Computed values

Task: estimate the r2SCAN+SOC result for PtAg3 (Pm-3m) ((111) biaxial strain, ε = +1%).
Answer: theoretical band gap 0.00 eV

Q: What does r2SCAN+D4 give for CaF2 (Fm-3m)?
A: The theoretical band gap is 8.07 eV.
Experimentally, CaF2 (Fm-3m) has a band gap of 12.0 eV.

Q: What does r2SCAN+D3(BJ)+SOC give for scheelite-type HfGeO4 (uniaxial [100] strain of +1.2%)?
A: The theoretical band gap is 4.89 eV.

Task: estimate the SCAN0 result for Ga2Ge2O7 (C2/m) (on the lattice of Sc2Ge2O7).
Answer: theoretical band gap 4.53 eV

Q: What does HSE give for HfTaNi6 (P-6m2)?
A: The theoretical band gap is 0.00 eV.

Task: estimate the LDA result for SnO (Pca2_1).
Answer: theoretical band gap 1.51 eV
Experimentally, SnO (P4/nmm) has a band gap of 0.7 eV (indirect, optical absorption).

Q: What does DD-RSH-CAM give for ordered FrK3Te1.5Se0.5 (Fmm2) (with the lattice vectors of Fr2Rb6Te3Se)?
A: The theoretical band gap is 3.34 eV.

Task: estimate the r²SCAN result for CrCo2In Heusler alloy.
Answer: theoretical band gap 0.00 eV

Task: estimate the HSE result for NaPSe3 (C2/m).
Answer: theoretical band gap 2.14 eV

Task: estimate the SCAN result for InAlGe2 (P4/mmm).
Answer: theoretical band gap 0.00 eV

Q: What does AM05+U give for ordered Mg0.8Zn0.2Se0.4Te0.6 (R3m)?
A: The theoretical band gap is 1.08 eV.

Task: estimate the DD-r2SCANH result for alpha-SrSiO3 (C2/c) ((001) biaxial strain, ε = +2.4%).
Answer: theoretical band gap 8.47 eV

Task: estimate the LDA result for ordered Zr3Se0.5S1.5 (Amm2).
Answer: theoretical band gap 0.00 eV

Task: estimate the DD-PBE0 result for Ca2ZrMnO6 (Fm-3m) (remark: not the ground state).
Answer: theoretical band gap 3.35 eV

Q: What does LDA give for MnFe2In (Fm-3m) (remark: not the ground state)?
A: The theoretical band gap is 0.00 eV.

Q: What does DD-r2SCANH+SOC give for Cd2PbHgSTe3 (Pm)?
A: The theoretical band gap is 1.05 eV.

Task: estimate the RS-DDH result for ordered Sc0.5Al0.5N (P3m1) ((11-20) biaxial strain, ε = +1%).
Answer: theoretical band gap 4.46 eV

Task: estimate the r2SCAN+SOC result for Ga2AlBN4 (R3m).
Answer: theoretical band gap 3.33 eV

Task: estimate the r2SCANh result for LaLu3O6 (Pmn21) (+1% biaxial strain in the (100) plane).
Answer: theoretical band gap 3.73 eV

Task: estimate the DSH result for CsLaTe2 (R3m) (uniaxial [11-20] strain of -1.2%).
Answer: theoretical band gap 2.77 eV

Task: estimate the HISS result for CGe2Si5 (I-42m) (applied [110]–[001] shear of +0.75%).
Answer: theoretical band gap 1.04 eV

Task: estimate the GGA-PBEsol result for ordered CaHf0.5Ti0.5Sb2 (P2/m).
Answer: theoretical band gap 0.00 eV

Task: estimate the HSEsol result for TiGe (Immm).
Answer: theoretical band gap 0.00 eV

Task: estimate the sX-LDA result for In3Al2NSb4 (R3m).
Answer: theoretical band gap 0.00 eV